First-principles data

| compound | space group | case | functional | remark | result | observed |
|---|---|---|---|---|---|---|
| In3Ga3P2As4 | P3m1 | (11-20) biaxial strain, ε = +1.6% | PET-OMAD-S (machine-learned potential) | - | energy relative to the unstrained cell 4.738 meV/atom; mean in-plane stress, positive in tension 1.906 GPa | - |
| BaCuAg2In | I4mm | +3% uniaxial strain along [001] | BEEF-vdW | - | density of states within about 0.2 eV of the Fermi level 0.544 states/eV per atom | - |
| tetragonal BaTiO3 | P4mm | +2.4% axial strain along [110] at fixed cross-section | DFT-PBEsol | - | lowest optical phonon at the zone centre (negative if imaginary) -191.7 cm⁻¹; mean electronic relative permittivity 6.282; long-wavelength refractive index (mean over directions) 2.506 | unstrained BaTiO3 (P4mm): refractive index = 2.365 (at 546 nm); unstrained BaTiO3 (tetragonal perovskite, P4mm): electronic permittivity = 5.3 (single crystal, ellipsometry) |
| NbV2S2Se4 | P3m1 | NM calculation | DFT (LDA) | doubtful: it includes the strain energy of another functional's geometry | energy relative to the ferromagnetic start -3.02 meV per V atom | - |
| Ru7Co3 | P-6m2 | - | DFT (LDA) | - | density of states within about 0.2 eV of the Fermi level 1.063 states/eV per atom; spin polarisation near the Fermi level 0.89 %; largest spin moment on one atom 0.878 μB | - |
| Mg4ZnSeTe4 | Cm | (001) biaxial strain, ε = +0.75% | SevenNet-l3i5+D3(BJ) (machine-learned potential) | - | energy relative to the unstrained cell 0.544 meV/atom; mean in-plane stress, positive in tension 0.378 GPa | - |
| Sc2PtAl4Ge2 | I4/mmm | - | PET-OMat-S (machine-learned potential) | - | lowest optical phonon at the zone centre (negative if imaginary) 78.11 cm⁻¹ | - |
| Mn6BGe2 | P-62m | +1.5% uniaxial strain along [11-20], other dimensions held | PBEsol+DMFT | - | largest lasting moment of a d shell in the paramagnet 2.960 μB; largest instantaneous moment of a d shell 3.259 μB | - |
| Au5Al | P4/mmm | +1.6% (001) biaxial strain, out-of-plane dimension fixed | EAM (force field) | - | energy relative to the unstrained cell 7.257 meV/atom; mean in-plane stress, positive in tension 4.067 GPa | - |
| Ca2MnS3 | P-3m1 | - | DFT-PBEsol | not the ground state | net magnetic moment 0.8 μB/atom | - |
| Sc2InS | R-3m | - | PET-MAD-S 1.6 (machine-learned potential) | - | volume 21 Å³/atom | - |
| Ru2CoNiAl4 | P4mm | - | r²SCAN+rVV10 | - | volume 12 Å³/atom | - |
| HgSbSe2I | C2/m | - | hybrid DFT (HSE06) | - | volume 32 Å³/atom | - |
| Sr2AsBr | R-3m | - | HISS | - | elastic constant C13 16.85 GPa; elastic constant C33 42.25 GPa; elastic constant C44 16.35 GPa; Poisson's ratio (Hill average) 0.242; longitudinal speed of sound in a polycrystal 3.640 km/s; transverse speed of sound in a polycrystal 2.123 km/s | - |
| Rb2BaPtO4 | I-4m2 | - | MACE-MPA-0 (machine-learned potential) | - | elastic constant C11 71.43 GPa; elastic constant C12 73.95 GPa; elastic constant C13 15.12 GPa; elastic constant C33 65.52 GPa; elastic constant C44 6.98 GPa | - |
| Pt6AgAuZn4 | I4/mmm | - | DFT-PBEsol | - | density of states within about 0.4 eV of the Fermi level 0.319 states/eV per atom; shear modulus (Hill average) 60.97 GPa; Young's modulus (Hill average) 166.3 GPa; elastic constant C11 268.6 GPa; elastic constant C12 171.3 GPa; elastic constant C13 183.1 GPa | - |
| 6H-SiC | P6_3mc | +1.8% shear deformation between [11-20] and [1-100] | HSE06+BSE | - | refractive index at 589 nm with excitons 2.656 | unstrained SiC (α, 6H, P63mc): refractive index = 2.67 |
| AsSe | P2_1/c | under 4 GPa | r²SCAN+rVV10 | - | theoretical band gap 0.8 eV | AsSe (amorphous) at ambient pressure: optical gap = 1.55 eV (298 K, glass; edge at 15% transmission, 0.178 cm thick (absorption about 8 cm-1), optical transmission) |
| SnSi7C8 | R3m | - | GFN1-xTB (tight binding) | - | mean electron effective mass 0.78 m_e | - |
| Co4CuIn3 | P3m1 | - | MACE-MPA-0 (machine-learned potential) | - | formation energy 0.4 eV/atom | - |
| Cs3TlF4 | R3m | - | hybrid DFT (HSE06) | - | lattice constant a 8.541 Å; lattice constant c 10.40 Å; density 5.151 g/cm³; mean distance to the nearest neighbour 2.722 Å | - |
| V2ReS4Se2 | P3m1 | fixed Ta2ReS4Se2 cell | HSE06+D3(BJ) | - | theoretical band gap 0.0 eV | - |
| RuIn2 | P4/mmm | - | r²SCAN-L | - | formation energy -0.1 eV/atom | - |
| Ta2Ti3 | C2/m | - | DFT-PBEsol | - | volume 17 Å³/atom | - |